compound; space group; method; volume [Å³ per atom]; experiment
Ba2MnO3; Pnma; r²SCAN; 17.5; Ba2MnO3 (Cc): volume 17.88 Å³/atom (diffraction)
HgAl2Te4; Pmn21; r²SCAN; 32.8; -
RbGaPo2; C2/c; HSE06; 41.4; -
Co5Pd10B; I4; r²SCAN; 13.6; -
Ag2PdCl4; Cmce; r²SCAN+rVV10; 22.8; volume 23.43 Å³/atom (diffraction)
MoO3; Pa-3; r²SCAN+U; 14.2; MoO3 (Pnma): volume 12.69 Å³/atom (diffraction)
ordered NbPtIn0.75Ga0.25; Pmm2; r²SCAN+rVV10; 17.1; -
AgGa15O16F16; P2; r²SCAN+rVV10; 10.7; -
A15 Nb3Ge; Pm-3n; r²SCAN; 17.0; volume 17.25 Å³/atom (diffraction)
Sn5(PO4)6; R3; r²SCAN; 13.4; -
Mg3ZnSc8Se16; P2/m; r²SCAN+rVV10; 22.7; -
Ta8InBi; I4mm; r²SCAN+rVV10; 19.9; -
Zr36CoAu17C18; Amm2; r²SCAN; 16.9; -
TiB; Cmmm; r²SCAN; 11.2; TiB (Pnma): volume 10.67 Å³/atom (diffraction)
As4S3; R3m; r²SCAN+rVV10; 25.9; As4S3 (Pnma): volume 26.08 Å³/atom (diffraction)
CuAl5O9; P-3; HSE06; 8.6; -